| Compound | Symmetry | Case | Method | Remark | Result | measured |
|---|---|---|---|---|---|---|
| zinc-blende AsIn | - | - | MACE-MPA-0 (machine-learned potential) | - | cell volume per atom 29.7 Å3/atom | volume = 27.79 Å³/atom (diffraction) |
| stumpflite (PtSb) | - | (11-20) surface, 10.6 Å thick film | PBE | - | density of electronic states g(E) within roughly 0.2 eV on either side of the Fermi level 0.537 states/eV per atom | - |
| tetragonal AuBr3Cs perovskite | - | Te atom occupying a Br lattice site (5-fold site), 1 out of 18 | r2SCAN | - | lattice parameter a 7.840 Å; cell parameter along the c axis 11.56 Å; mean nearest-neighbor distance dNN of the dopant site 2.525 Å; per-atom volume change ΔV/V0 1.638 % | - |
| orthorhombic ordered W0.5Mo0.5O3 | Pmc2_1 | isolated sheet, 2 ML | PBE | doubtful | electron affinity (EA) 8.27 eV | - |